Computed values

Y2Rh intermetallic [Fm-3m] / r2SCAN (remark: doubtful: this method may have relaxed the cell to another structure than the given one) / average volume per atom 26.3 Å³/atom
Ti3Au intermetallic [P4/mmm], -1% biaxial strain in the (001) plane / PET-OMAD-S (machine-learned potential) / average volume per atom 16.4 Å³/atom; vs measured: unstrained Ti3Au (Pm-3m): volume 17.83 Å³/atom (diffraction)
strontium arsenide (SrAs3) [C2/m] / r2SCAN / average volume per atom 26.0 Å³/atom
PdTeSe [P2_1/c] / rVV10 / average volume per atom 23.9 Å³/atom